Calculated properties

InGaSe2 (R3m), sheet, 1 layer
functional: HSE06@PBE
calculated smallest direct gap: 2.421 eV

monoclinic digallium trisulfide(010) surface, 6.6 Å thick
functional: GGA-PBEsol
electron affinity: 3.98 eV

ordered In0.5Ga0.5Sb (No. 156)
functional: GGA-PBE
remark: doubtful
elastic constant C44: 18.30 GPa
Poisson's ratio (Hill average): 0.261
Vickers hardness (empirical estimate): 3.387 GPa
longitudinal speed of sound in a polycrystal: 3.604 km/s
transverse speed of sound in a polycrystal: 2.049 km/s
elastic Debye temperature: 210.9 K

CdGeO3 (R-3c), Sb substituting for Ge, 1 in 8
functional: r²SCAN
substitution energy: 1.68 eV

Ti5ZrN6 (No. 12)
functional: PET-OMat-S (machine-learned potential)
formation energy: -1.76 eV/atom

Ga5InP3As3 (No. 8)
functional: rSCAN
remark: doubtful: it includes the strain energy of another functional's geometry
formation energy: -0.45 eV/atom

fcc cobalt metal(110) surface, 4.9 Å thick
functional: GGA-PBE
calculated band gap: 0.00 eV
measured: bulk Co (A1, Fm-3m): band gap 0 eV (metallic, no gap)

ordered Ga0.2Al0.8As(100) surface (No. 44), 6.1 Å thick
functional: GGA-PBEsol
calculated band gap: 0.30 eV

perovskite calcium ruthenium trioxide(100) surface, 11.1 Å thick
functional: SevenNet-0 (machine-learned potential)
surface energy: 1.01 J/m2

MgCaH4 (No. 11)
functional: GGA-PBE
remark: without LO-TO splitting
highest zone-center phonon: 1403 cm-1

B2PN (Cm)
functional: GGA-PBEsol
hole mass (harmonic mean over directions): 0.478 m_e
shear modulus (Hill average): 218.8 GPa
Young's modulus (Hill average): 502.4 GPa
highest zone-centre vibration of the computed cell: 1033 cm⁻¹
energy of mixing from BN and BP in the P63mc structure: 388.6 meV/atom
Poisson's ratio (Hill average): 0.148

Al3Ni2Co(010) surface (No. 65), 6.1 Å thick
functional: GGA-PBE
mean distance to the nearest neighbour: 2.457 Å
distance between the film's outermost nuclei: 4.186 Å
shortest distance between two atoms: 2.418 Å

BiTeCl (P63mc)
functional: r²SCAN+rVV10
formation energy: -0.70 eV/atom
measured: formation enthalpy -165 kJ/mol (give or take 0.023, at 298 K, from vapour pressures)

MgH2WO5 (No. 2)
functional: PET-OMAD-S (machine-learned potential)
elastic Debye temperature: 350.0 K

HgNa4P2 (No. 166), Sn_P, site fraction 1/8
functional: GGA-PBEsol
remark: doubtful: the moment doesn't fit the electron count, so bands are partly filled on this k-mesh
net spin moment of the cell: 0.778 μB
largest spin moment on one atom: 0.179 μB

ordered CoSi0.25Ge0.75 (No. 146), Ga_Si, site fraction 1/4
functional: rev-vdW-DF2
substitution energy: 0.24 eV

dibarium silicide(111) surface (No. 225), 9.3 Å thick
functional: GLLB-SC
calculated smallest direct gap: 1.326 eV

Bi2KCsO6 (No. 225)
functional: r²SCAN+D4
volume: 15.5 Å³/atom

ZnKP (No. 194), In_Zn, biaxial ε∥ = -1% on (0001), doping level 1/8
functional: GGA-PBE
remark: doubtful: the moment doesn't fit the electron count, so bands are partly filled on this k-mesh
net spin moment of the cell: 0.725 μB
largest spin moment on one atom: 0.060 μB

ordered WGe0.5Si1.5 (No. 6), neutral Si_W (next to 2 Ge and 8 Si), 24-atom cell, chemical potentials of the pure elements
functional: GGA-PBEsol
formation energy: 4.36 eV

FeB-type hafnium monosilicide(100) surface (No. 62), 6.8 Å thick
functional: GGA-PBE
remark: doubtful: it includes the strain energy of another functional's geometry
surface energy: 2.47 J/m2

D019 Ir3W(0001) surface (No. 194), 8.8 Å thick
functional: GGA-PBEsol
density of states within about 0.2 eV of the Fermi level: 0.735 states/eV per atom

B31 nickel monosilicide(001) surface, 8.5 Å thick
functional: GGA-PBE
work function: 4.53 eV
measured: NiSi (Pnma): work function 4.7 eV

Pt2LaGeSi (No. 129)
functional: GGA-PBE
volume: 19.2 Å³/atom